Relaxed structures from a DFT study of Be on Zr's site in PbZrO3 (Pbam)

They can include metastable forms and reference structures, such as a clean host or a free molecule. Learned potentials proposed many of the starting structures, and made any amorphous part.

A periodic cell (1 Be, 48 O, 16 Pb and 15 Zr atoms, charge -2), relaxed in HSE06 with forces of up to 0.14 eV/Å left:
80
Lattice="-5.9157 0 8.2202 5.9157 0 8.2202 0 11.8259 0" pbc="T T T"
O -0.14 8.933 1.844
O 0.116 3.029 2.038
Zr -1.416 7.3 2.085
O -0.015 5.806 2.227
O 0.031 0.033 2.386
Be 0.589 4.409 2.652
O 1.407 4.269 4.013
Pb 1.829 7.309 4.045
Pb 1.074 1.563 4.068
O -1.32 1.768 4.107
O -1.613 7.662 4.1
O 1.337 10.03 4.103
Pb -1.051 10.339 4.076
Pb -1.891 4.405 4.234
O -2.961 5.894 5.778
O 2.877 5.986 5.828
O 0.024 11.816 5.778
O -2.936 11.804 6.008
O 3.017 11.817 6.048
Zr 1.403 4.484 6.126
O -0.056 5.885 6.06
Zr 1.589 10.387 6.144
Zr -1.534 1.431 6.158
Zr 4.406 1.51 6.183
Zr -1.441 7.392 6.209
O -3.125 8.732 6.186
Zr -4.332 10.346 6.211
O 0.198 2.817 6.34
O -2.737 3.074 6.28
O 3.096 3.074 6.314
O 2.811 8.778 6.428
O -0.157 8.982 6.392
O -4.138 4.562 8.089
O -1.137 1.136 8.187
O 4.717 1.376 8.233
Pb 1.225 1.602 8.174
Pb -1.836 4.343 8.229
Pb 4.1 4.321 8.245
O 1.758 4.702 8.187
O -1.763 7.115 8.22
O 4.188 7.079 8.212
Pb 1.834 7.49 8.205
Pb -1.114 10.245 8.211
Pb 4.825 10.216 8.24
O -4.69 10.567 8.217
O 1.212 10.664 8.201
Pb -4.583 2.157 8.53
Pb -4.227 6.91 8.704
O 0.224 2.798 10.009
O -2.649 2.996 10.013
O 3.11 3.068 10.014
O 2.834 8.745 10.035
O -0.092 8.984 9.976
O -3.061 8.788 10.121
Zr -4.305 10.348 10.248
Zr -1.444 1.369 10.273
Zr 4.362 1.474 10.256
Zr 1.404 4.454 10.256
Zr -1.358 7.421 10.272
Zr 1.59 10.363 10.271
O -0.063 5.847 10.374
O -2.921 11.813 10.37
O 3 11.82 10.387
O 2.948 5.894 10.542
O -2.986 6.076 10.497
O 0.061 11.783 10.611
Pb -2.141 4.34 11.863
O -1.282 1.752 12.31
O 1.657 4.086 12.284
O -1.6 7.701 12.323
O 1.332 10.014 12.316
Pb 1.143 1.476 12.438
Pb 1.872 7.512 12.448
Pb -1.084 10.361 12.446
O 0.011 11.806 14.007
Zr 1.349 4.485 14.307
O 0.016 5.961 14.258
Zr -1.427 7.36 14.358
O 0.201 2.824 14.5
O -0.225 9.037 14.543

A periodic cell (1 Be, 48 O, 16 Pb and 15 Zr atoms, charge -1, net moment 1 μB), relaxed in HSE06:
80
Lattice="-5.9157 0 8.2202 5.9157 0 8.2202 0 11.8259 0" pbc="T T T"
O -0.124 8.931 1.843
O 0.072 3.032 1.962
Zr -1.42 7.302 2.078
O -0.03 5.791 2.199
O 0.028 0.036 2.368
Be 0.547 4.38 2.61
Pb 1.086 1.44 4.04
O 1.371 4.221 3.98
O -1.322 1.766 4.102
Pb 1.741 7.327 4.146
O -1.576 7.674 4.096
O 1.326 10.046 4.105
Pb -1.064 10.273 4.118
Pb -1.911 4.369 4.198
O 3.036 5.812 5.569
O 0.07 0.03 5.8
O -2.889 5.869 5.782
O 0.094 5.998 6.032
O -2.907 11.77 6.006
O 3.06 11.766 6.03
Zr 1.398 4.426 6.143
Zr -1.543 1.427 6.153
Zr 4.41 1.509 6.173
Zr -1.435 7.371 6.216
O -3.139 8.717 6.188
Zr -4.336 10.352 6.21
Zr 1.596 10.373 6.155
O 3.042 3.02 6.347
O -2.768 3.053 6.26
O 2.732 8.655 6.33
O 0.143 2.871 6.374
O -0.206 9.035 6.359
O -4.086 4.604 8.096
O -1.182 1.17 8.204
O 4.737 1.324 8.229
Pb 1.226 1.574 8.175
Pb -1.804 4.351 8.206
O 1.765 4.765 8.161
O -1.754 7.084 8.225
O 4.155 7.069 8.184
Pb -1.131 10.239 8.204
O -4.685 10.594 8.222
O 1.22 10.648 8.201
Pb 4.127 4.335 8.287
Pb 1.811 7.477 8.269
Pb 4.836 10.259 8.29
Pb -4.657 2.097 8.47
Pb -4.23 6.896 8.689
O 0.253 2.775 9.984
O 3.101 3.071 10.004
O 2.855 8.767 10.042
O -0.069 8.976 9.95
O -2.626 3.084 10.086
O -3.018 8.813 10.119
Zr -1.439 1.382 10.277
Zr 4.354 1.467 10.262
Zr 1.382 4.456 10.251
Zr -1.355 7.441 10.302
Zr -4.294 10.343 10.251
Zr 1.583 10.352 10.285
O -2.939 0.027 10.425
O 2.961 0.016 10.38
O -0.116 5.803 10.391
O 2.938 5.904 10.508
O -2.995 6.098 10.586
O 0.046 11.809 10.645
Pb -2.329 4.391 11.845
O -1.266 1.881 12.324
O 1.65 4.108 12.281
O -1.482 7.765 12.328
O 1.33 9.996 12.322
Pb 1.156 1.459 12.389
Pb 1.865 7.502 12.476
Pb -1.111 10.351 12.463
O 0.036 0.021 13.981
Zr 1.374 4.487 14.319
O 0.111 6.035 14.294
Zr -1.387 7.378 14.345
O 0.177 2.869 14.608
O -0.247 9.068 14.563

A periodic cell (1 Be, 48 O, 16 Pb and 15 Zr atoms), relaxed in DD-RSH-CAM with forces of up to 0.14 eV/Å left:
80
Lattice="-5.9157 0 8.2202 5.9157 0 8.2202 0 11.8259 0" pbc="T T T"
Be 0.57 4.508 1.357
O -0.032 3.083 1.654
O -0.184 8.97 1.846
O -0.029 5.825 1.893
Zr -1.347 7.278 2.007
O 0.086 0.093 2.283
Pb -1.816 4.421 4.013
Pb 1.079 1.458 4.146
O -1.272 1.81 4.118
O -1.563 7.628 4.102
Pb 1.862 7.568 4.104
O 1.293 10 4.101
Pb -1.097 10.18 4.241
O 1.435 3.85 4.299
O 3.15 5.54 5.56
O 0.032 11.817 5.889
O -2.907 5.863 5.971
O 3.034 11.747 6.012
O -2.967 11.817 5.97
O 0.089 5.998 6.088
Zr -1.575 1.492 6.211
Zr 4.366 1.479 6.242
Zr -1.429 7.299 6.183
O 2.647 8.593 6.194
Zr -4.364 10.382 6.155
Zr 1.571 10.386 6.175
O -2.897 2.973 6.348
Zr 1.308 4.429 6.254
O -3.148 8.762 6.324
O -0.261 9.045 6.274
O 0.084 2.846 6.536
O 2.938 2.886 6.639
O 4.678 1.201 8.222
Pb 1.204 1.652 8.225
Pb 4.027 4.299 8.178
O 1.768 4.824 8.241
O 4.069 7.228 8.166
Pb -4.124 7.62 8.24
Pb -1.136 10.192 8.154
O -4.679 10.43 8.218
O 1.23 10.474 8.23
O -1.263 1.132 8.257
O -4.384 4.504 8.301
O -1.738 7.301 8.27
Pb 1.762 7.526 8.294
Pb 4.804 10.191 8.282
Pb -4.739 1.912 8.354
Pb -2.08 4.434 8.569
O 0.121 2.935 9.976
O 3.063 3.058 10.045
Zr -1.462 1.388 10.243
O -2.757 2.955 10.167
O -3.202 8.667 10.176
O 2.728 8.713 10.175
O -0.211 9.114 10.151
Zr 4.378 1.474 10.265
Zr 1.397 4.485 10.298
Zr -1.32 7.417 10.321
Zr -4.352 10.427 10.286
Zr 1.571 10.407 10.318
O 2.978 0.019 10.408
O 0.233 6.139 10.363
O -2.838 11.729 10.476
O -2.51 5.674 10.641
O 3.042 5.871 10.604
O 0.078 0.119 10.788
Pb -2.514 4.136 12.033
Pb 1.903 7.479 12.221
O 1.645 4.189 12.335
O -1.634 7.754 12.333
O 1.344 10.011 12.345
O -1.513 2.269 12.403
Pb -1.111 10.307 12.373
Pb 1.247 1.498 12.531
O 0.003 0.067 13.95
O 0.083 5.998 14.317
Zr -1.386 7.317 14.334
Zr 1.408 4.495 14.378
O 0.135 2.849 14.61
O -0.25 9.006 14.558

A periodic cell (1 Be, 48 O, 16 Pb and 15 Zr atoms, charge -1, net moment 1 μB), relaxed in DD-RSH-CAM with forces of up to 0.11 eV/Å left:
80
Lattice="-5.9157 0 8.2202 5.9157 0 8.2202 0 11.8259 0" pbc="T T T"
O -0.119 8.903 1.911
O 0.056 0.05 2.006
O 0.044 3.095 1.963
Zr -1.388 7.332 2.136
O -0.189 5.713 2.161
Be 0.514 4.432 2.657
O 1.328 4.297 3.974
O -1.262 1.618 4.078
O -1.707 7.55 4.118
Pb 1.86 7.673 4.145
O 1.304 10.121 4.064
Pb 1.119 1.642 4.319
Pb -1.886 4.298 4.398
Pb -1.074 10.285 4.381
O 3.054 3.033 5.707
O -2.954 5.86 5.91
O 2.905 5.914 5.88
O 0.044 11.796 5.881
O -2.811 2.998 6.041
O 2.811 8.79 6.004
O 3.036 11.822 6.024
O 0.218 2.779 6.118
O -0.058 5.89 6.122
O -0.222 8.996 6.14
O -2.853 11.728 6.092
Zr -1.539 1.439 6.179
Zr 1.398 4.545 6.168
Zr -1.422 7.345 6.205
O -3.228 8.662 6.193
Zr -4.353 10.443 6.196
Zr 1.62 10.42 6.191
O 1.589 4.214 8.134
O -4.227 4.315 8.088
O -1.174 1.428 8.175
O 4.55 1.681 8.184
Pb 1.188 1.805 8.25
O -1.783 7.307 8.225
O 4.277 7.517 8.193
O -4.603 10.133 8.205
O 1.363 10.328 8.177
Pb -4.129 7.681 8.344
Pb 4.79 9.996 8.312
Pb -0.999 10.294 8.413
Pb -2.028 4.481 8.539
Pb 1.792 7.468 8.557
Pb -4.521 2.107 8.68
Pb 4.433 4.353 8.712
O 2.945 5.932 10.034
O -0.026 8.902 10.014
O 0.253 2.766 10.19
O -2.736 2.89 10.193
O 3.173 3.121 10.192
Zr 1.446 4.464 10.24
O 0.131 5.986 10.161
O -3.13 8.695 10.203
O 2.82 8.727 10.161
O -2.882 11.75 10.198
O 0.008 11.65 10.159
O 2.973 0.022 10.293
Zr -1.417 1.31 10.29
Zr 4.389 1.407 10.266
Zr -1.329 7.394 10.313
Zr 1.62 10.392 10.326
Zr -4.37 10.455 10.273
O -2.665 5.73 10.41
Pb -2.391 4.227 12.004
O -1.153 1.484 12.271
O 1.654 4.249 12.263
O -1.607 7.613 12.296
O 1.336 10.113 12.342
Pb 1.175 1.764 12.448
Pb 1.78 7.567 12.596
Pb -1.143 10.315 12.674
O -0.002 11.783 14.237
O 0.179 2.841 14.263
O 0.052 6.022 14.285
Zr -1.459 1.503 14.405
Zr 1.34 4.521 14.359
Zr -1.475 7.297 14.376
O -0.242 9.018 14.391

A periodic cell (1 Be, 48 O, 16 Pb and 15 Zr atoms, charge -2), relaxed in DD-RSH-CAM with forces of up to 0.11 eV/Å left:
80
Lattice="-5.9157 0 8.2202 5.9157 0 8.2202 0 11.8259 0" pbc="T T T"
O -0.168 8.945 1.955
O 0.101 0.126 2.139
O 0.067 3.111 2.07
O 0.032 5.836 2.095
Zr -1.409 7.333 2.121
Be 0.57 4.467 2.663
O 1.429 4.371 3.978
O -1.303 1.692 4.092
O -1.67 7.483 4.089
O 1.294 10.12 4.075
Pb 1.065 1.666 4.236
Pb 1.848 7.745 4.176
Pb -1.07 10.245 4.318
Pb -1.868 4.249 4.392
O 0.036 0.004 5.852
O 3.019 3.012 6.001
O -2.933 5.885 6.003
O -3.101 8.782 6.029
O 2.828 8.815 6.009
O 0.181 2.815 6.131
O -2.794 3.034 6.074
Zr 1.441 4.532 6.13
O -0.038 5.882 6.133
O 2.917 5.941 6.144
O -0.195 9.025 6.111
O -2.931 11.797 6.058
O 3.054 11.809 6.068
Zr -1.548 1.414 6.182
Zr 4.37 1.562 6.182
Zr -1.437 7.313 6.215
Zr -4.338 10.376 6.223
Zr 1.61 10.438 6.182
O -4.207 4.413 8.091
O -1.197 1.442 8.167
O 4.614 1.672 8.214
Pb 1.151 1.828 8.221
O 1.653 4.244 8.164
O -1.543 7.603 8.196
O 4.303 7.582 8.203
O -4.684 10.326 8.204
O 1.32 10.292 8.176
Pb -1.076 10.01 8.255
Pb 4.807 9.979 8.272
Pb -1.913 4.32 8.437
Pb 4.125 4.254 8.501
Pb 1.821 7.413 8.504
Pb -4.603 2.13 8.709
Pb -4.335 6.772 8.764
O 3.001 5.884 9.98
O -2.727 2.918 10.1
O 0.152 2.881 10.112
O -2.727 5.846 10.055
O -0.093 8.991 10.104
O 3.108 3.065 10.164
O 0.127 5.997 10.183
O 2.771 8.662 10.216
Zr -4.351 10.396 10.235
O -2.881 11.735 10.22
Zr -1.442 1.293 10.268
Zr 4.377 1.393 10.275
Zr 1.4 4.449 10.28
Zr -1.358 7.415 10.293
O -3.141 8.697 10.329
Zr 1.577 10.398 10.293
O 0.117 11.814 10.323
O 3.042 11.769 10.279
Pb -2.22 4.298 11.884
O -1.262 1.586 12.276
O 1.719 4.346 12.272
O -1.634 7.42 12.312
O 1.321 10.107 12.313
Pb 1.828 7.648 12.529
Pb 1.095 1.53 12.557
Pb -1.105 10.348 12.621
O 0.034 0 14.062
O 0.182 2.84 14.278
Zr 1.349 4.497 14.322
O 0.052 5.99 14.382
Zr -1.455 7.295 14.373
O -0.224 9.042 14.361

A periodic cell (1 Be, 48 O, 16 Pb and 15 Zr atoms, charge -1, net moment 1 μB), relaxed in DD-RSH-CAM:
80
Lattice="-5.9157 0 8.2202 5.9157 0 8.2202 0 11.8259 0" pbc="T T T"
O -0.021 3.133 1.945
O -0.147 8.927 1.891
O 0.132 0.175 1.991
O -0.007 5.821 2.038
Zr -1.422 7.353 2.121
Be 0.511 4.444 2.598
O 1.303 4.312 3.933
O -1.28 1.636 4.082
O -1.635 7.509 4.087
O 1.248 10.155 4.074
Pb 1.83 7.729 4.182
Pb 1.096 1.673 4.27
Pb -1.88 4.309 4.4
Pb -1.109 10.253 4.394
O 3.065 3.04 5.688
O 2.957 5.862 5.764
O -2.934 5.907 5.935
O 0.016 11.813 5.941
O -3.086 8.8 6.003
O 2.809 8.783 5.993
O 3.025 0.013 6.066
Zr 4.413 1.504 6.144
O 0.193 2.825 6.094
O -2.787 3.055 6.055
O -0.031 5.903 6.141
O -0.21 9.025 6.14
O -2.928 11.821 6.061
Zr -1.531 1.445 6.201
Zr 1.375 4.512 6.187
Zr -1.444 7.332 6.238
Zr -4.331 10.392 6.225
Zr 1.61 10.433 6.174
O 1.689 4.321 8.135
O -4.162 4.464 8.113
O -1.259 1.546 8.198
O 4.646 1.671 8.173
O -1.612 7.54 8.222
O 4.233 7.515 8.168
O 1.355 10.226 8.165
O -4.639 10.333 8.202
Pb 4.841 10.02 8.257
Pb -1.066 10.072 8.27
Pb 1.146 1.68 8.423
Pb 1.81 7.473 8.503
Pb -4.773 1.958 8.606
Pb -1.923 4.268 8.556
Pb 4.238 4.293 8.619
Pb -4.319 6.775 8.786
O 0.161 0.043 10.097
O 0.181 2.866 10.118
O 3.087 3.039 10.135
O 3.018 5.866 10.053
O -0.092 9.018 10.083
O 0.124 6.005 10.177
O 2.774 8.672 10.208
Zr -4.338 10.383 10.245
O -2.858 11.72 10.243
O 3.03 11.778 10.243
Zr -1.452 1.292 10.312
Zr 4.372 1.397 10.293
O -2.689 2.953 10.285
Zr 1.41 4.465 10.273
O -2.749 5.84 10.276
Zr -1.335 7.429 10.307
O -3.127 8.711 10.35
Zr 1.585 10.394 10.293
Pb -2.448 4.342 12.009
O -1.144 1.476 12.286
O 1.693 4.332 12.276
O -1.503 7.595 12.312
O 1.279 10.172 12.302
Pb 1.171 1.541 12.598
Pb 1.836 7.597 12.553
Pb -1.109 10.26 12.622
O 0.031 0 14.17
O 0.226 2.814 14.316
Zr 1.371 4.495 14.351
O 0.068 5.992 14.399
Zr -1.444 7.284 14.352
O -0.212 9.028 14.388

A periodic cell (48 O, 16 Pb and 16 Zr atoms), relaxed in HSE06:
80
Lattice="-5.9157 0 8.2202 5.9157 0 8.2202 0 11.8259 0" pbc="T T T"
O 0.184 2.833 1.816
O -0.178 8.999 1.806
Zr 1.413 4.462 2.052
Zr -1.407 7.369 2.051
O 0.01 5.923 2.164
O -0.002 11.821 2.387
Pb 1.104 1.49 4.129
O -1.323 1.801 4.094
O 1.65 4.106 4.094
Pb -1.85 4.444 4.124
Pb 1.852 7.409 4.13
O -1.624 7.727 4.098
O 1.316 10.01 4.097
Pb -1.117 10.365 4.099
O -2.943 5.906 5.782
O 2.966 5.914 5.793
O -0.004 11.818 5.787
O -2.954 0.002 6.013
O 2.959 0.005 6.004
O 0.007 5.915 6.009
Zr 4.376 1.452 6.145
Zr 1.55 10.369 6.149
Zr -1.546 1.463 6.153
Zr 1.413 4.457 6.15
Zr -1.403 7.376 6.154
Zr -4.367 10.371 6.151
O 0.212 2.809 6.344
O -3.162 8.721 6.329
O 2.76 8.727 6.346
O -2.754 3.098 6.355
O 3.171 3.1 6.352
O -0.182 8.999 6.393
O -1.175 1.195 8.204
O 4.738 1.187 8.2
Pb -4.751 1.578 8.22
Pb 1.17 1.573 8.23
Pb 4.131 4.341 8.212
Pb -1.793 4.36 8.237
O -4.138 4.729 8.203
O 1.78 4.723 8.197
O -1.777 7.11 8.202
O 4.146 7.113 8.205
Pb -4.121 7.48 8.242
Pb 1.794 7.481 8.229
Pb 4.756 10.247 8.233
Pb -1.154 10.255 8.216
O -4.723 10.64 8.206
O 1.196 10.65 8.204
O 0.195 2.827 10.037
O -2.774 3.084 10.025
O 3.14 3.081 10.022
O -3.137 8.746 10.043
O 2.778 8.75 10.042
O -0.182 9.003 10.027
Zr -1.549 1.464 10.267
Zr 4.369 1.463 10.266
Zr 1.42 4.465 10.268
Zr -1.408 7.365 10.272
Zr -4.362 10.374 10.272
Zr 1.548 10.371 10.264
O -2.951 0.002 10.404
O 2.957 0.007 10.398
O 0.005 5.913 10.366
O 0.004 0.003 10.617
O -2.953 5.915 10.59
O 2.967 5.913 10.608
Pb 1.118 1.489 12.322
O -1.316 1.82 12.313
O 1.643 4.107 12.314
O -1.623 7.719 12.315
O 1.319 10.011 12.313
Pb -1.108 10.351 12.312
Pb -1.841 4.428 12.358
Pb 1.856 7.429 12.36
O 0.004 11.822 13.999
O 0.001 5.908 14.238
Zr 1.417 4.455 14.374
Zr -1.401 7.375 14.377
O 0.205 2.821 14.588
O -0.189 9.006 14.595

A periodic cell (48 O, 16 Pb and 16 Zr atoms), relaxed in DD-RSH-CAM with forces of up to 0.12 eV/Å left:
80
Lattice="-5.9157 0 8.2202 5.9157 0 8.2202 0 11.8259 0" pbc="T T T"
O 0.181 2.88 1.931
O -0.192 8.996 1.936
O 0.029 0.051 2.011
O -0.022 5.922 1.964
Zr 1.4 4.517 2.074
Zr -1.408 7.375 2.079
O -1.275 1.7 4.084
O 1.683 4.326 4.077
O -1.699 7.526 4.083
O 1.272 10.139 4.072
Pb 1.839 7.706 4.222
Pb 1.112 1.635 4.305
Pb -1.833 4.241 4.339
Pb -1.106 10.245 4.322
O 0.008 0.008 5.88
O 3.13 3.052 6.032
O 2.793 8.811 6.009
O 2.98 0.005 6.051
O 0.22 2.819 6.116
O -2.772 3.055 6.062
O -2.931 5.882 6.061
O -0.015 5.906 6.103
O 2.946 5.943 6.139
O -3.174 8.744 6.083
O -0.218 9.027 6.117
O -2.947 11.817 6.055
Zr -1.548 1.43 6.182
Zr 4.374 1.452 6.199
Zr 1.443 4.54 6.162
Zr -1.423 7.319 6.166
Zr -4.365 10.407 6.182
Zr 1.562 10.421 6.192
O -1.246 1.551 8.187
O 4.656 1.575 8.196
O 1.674 4.228 8.18
O -4.238 4.252 8.19
O -1.685 7.598 8.18
O 4.251 7.64 8.19
O -4.646 10.241 8.188
O 1.277 10.296 8.191
Pb 1.141 1.814 8.29
Pb -1.109 10.07 8.332
Pb 4.77 10.055 8.308
Pb -4.782 1.728 8.422
Pb -1.851 4.317 8.446
Pb -4.07 7.574 8.405
Pb 4.092 4.332 8.47
Pb 1.802 7.493 8.495
O -2.943 5.906 10.022
O 2.959 5.925 9.978
O 0.181 2.871 10.143
O 0.028 5.936 10.149
O -0.155 8.943 10.103
O -2.965 0.012 10.227
O -2.747 3.092 10.21
O 3.155 3.102 10.183
O -3.164 8.739 10.215
O 2.737 8.724 10.205
O 2.968 -0.001 10.284
Zr -1.515 1.384 10.269
Zr 4.367 1.415 10.295
Zr 1.412 4.477 10.306
Zr -1.405 7.345 10.298
Zr -4.392 10.446 10.274
Zr 1.533 10.443 10.288
O -0.008 11.807 10.296
O -1.28 1.715 12.292
O 1.681 4.33 12.304
O -1.674 7.503 12.298
O 1.289 10.098 12.308
Pb -1.825 4.113 12.413
Pb 1.113 1.613 12.537
Pb 1.811 7.667 12.477
Pb -1.137 10.242 12.569
O 0.006 0.009 14.093
O 0.202 2.83 14.303
O -0.234 9.04 14.342
Zr 1.405 4.514 14.405
O 0.02 5.948 14.364
Zr -1.439 7.312 14.396
